Calculated properties

r²SCAN predicts that the copper mercury aluminum telluride CuHg2AlTe4 (Pmn2_1, No. 31) has a bulk modulus B of 46 GPa.

r²SCAN predicts that the tungsten osmium boride W2OsB2 (Pnnm, No. 58) has a bulk modulus B of 365 GPa.

r2SCAN+U predicts that scheelite-type BaMoO4 (I41/a) has a bulk modulus B of 63 GPa. When BaMoO4 (I41/a) is measured, the bulk modulus is 56 GPa (scheelite, high-pressure synchrotron powder X-ray diffraction).

r²SCAN predicts that the aluminum titanium oxide Al4TiO8 (C2/m, No. 12) has a bulk modulus B of 186 GPa.

r²SCAN predicts that intermetallic Mg4In5Ga (P-1, No. 2) has a bulk modulus B of 48 GPa.

GGA-PBEsol predicts that intermetallic ZrMo7 (P4/mmm, No. 123) has a bulk modulus B of 249 GPa.

r²SCAN gives intermetallic Ta3NbW (C2/m, No. 12) a bulk modulus B of 216 GPa.

r²SCAN predicts that the rubidium hafnium telluride RbHfTe2 (R-3m, No. 166) (spin-restricted) has a bulk modulus B of 38 GPa.